DFT results

| crystal | symmetry | system | method | remark | result | experimental value |
|---|---|---|---|---|---|---|
| La2AlPb | Amm2 | - | HSE06 | without LO-TO splitting | highest optical phonon frequency at Γ 230 cm-1 | - |
| tetragonal TiTaCu | P4/nmm | - | EAM (force field) | - | lowest zone-centre optic mode frequency (negative when imaginary) 87.90 cm-1 | - |
| PdMn7 | Fm-3m | -2% biaxial strain in the (001) plane | HSE06 | - | DOS near E$_F$ (about ±0.2 eV) 0.395 states/eV per atom; DOS spin polarization near E$_F$ 37.37 %; maximum local spin moment 3.553 μB | - |
| monoclinic WRe$_2$S$_5$Te | Cm | - | rVV10 | - | E$_f$ -0.4 eV atom⁻¹ | - |
| rhombohedral Ga$_5$Al$_2$SbAs$_6$ | R3m | +1% uniaxial strain along [11-20] | GFN1-xTB (tight binding) | - | atomic volume 24 Å^3/atom | - |
| tetragonal scheelite bismuth orthovanadate | - | +1% uniaxial strain along [001] | evGW0@r²SCAN | - | calculated band gap E$_g$ 3.8 eV | - |
| aluminum (Al) | - | -3.6% uniaxial strain along [111] | r²SCAN | - | DOS near E$_F$ (about ±0.2 eV) 0.341 states/eV per atom; average electron speed at the Fermi level 15.51 10⁵ m/s; free-carrier plasma energy averaged over all directions 12.44 eV; in-plane Drude plasma frequency 12.65 eV; Drude plasma energy ħω_p along the c axis 12.00 eV; (ρλ)_avg over directions 5.374 10⁻¹⁶ Ω m² | unstrained Al (Fm-3m): plasma energy 15.2 eV (from fit of measured dielectric function to free-electron model, optical), plasma energy 12.3 eV (Drude fit to optical data), product of resistivity and mean free path 7.6 10⁻¹⁶ Ω m² (single crystal, by Fuchs' model, residual resistivity against thickness) |
| B1 strontia | - | +3.6% shear strain between [001] and [110] | WC | - | strain energy per atom 3.720 meV per atom; tangential stress 1.974 GPa | - |